DFT results

compound & symmetry & case & functional & bulk modulus B [GPa] & expt. \\
\hline
BN & No. 216 & under 8 GPa pressure & DFT-PBEsol & 415 & BN (zincblende, F-43m) at ambient pressure: bulk modulus = 381 GPa (single crystal, Brillouin scattering) \\
NaCl-type SnAs & - & - & PET-OMAD-S (machine-learned potential) & 69 & - \\
Nb$_{3}$Al$_{5}$ & No. 123 & - & DFT-PBEsol & 141 & - \\
RbSnAs & No. 186 & - & PET-MAD-S 1.6 (machine-learned potential) & 26 & - \\
ordered In$_{0.25}$Ga$_{0.25}$Al$_{0.5}$P & P$\bar{4}$2m & - & PET-OMAD-S (machine-learned potential) & 77 & - \\
TiNb2 & P-3m1 & on the lattice of TiW2 & DFT-PBEsol & 219 & - \\
rock-salt BaO & Fm-3m & - & DFT-PBEsol & 78 & bulk modulus = 74.06 GPa (298 K, isothermal) \\
Al$_{3}$Ag & No. 123 & - & DFT-PBEsol & 93 & - \\
Al$_{3}$PN$_{2}$ & No. 156 & - & PET-OMAD-S (machine-learned potential) & 135 & - \\
antifluorite Ca$_{2}$Ge & - & - & DFT-PBE & 35 & - \\
NaYS$_{2}$ & No. 166 & - & PET-OMAD-S (machine-learned potential) & 47 & - \\
NbAs & I41md & at 2.5 GPa & DFT-PBEsol & 189 & NbAs (tetragonal, I41md): bulk modulus = 179.6 GPa (powder, 300 K, high-pressure XRD) \\
A15 V$_{3}$Ir & - & - & DFT-PBEsol & 260 & - \\
D022 VAl$_{3}$ & - & - & DFT-PBEsol & 128 & - \\
β-Sn & I41/amd & - & DFT-PBEsol & 57 & bulk modulus = 54.5 GPa \\
zinc-blende ZnSe & F-43m & +1% biaxial strain in the (111) plane & DFT-PBEsol & 62 & unstrained ZnSe (zincblende, F-43m): bulk modulus = 62 GPa (ultrasonic) \\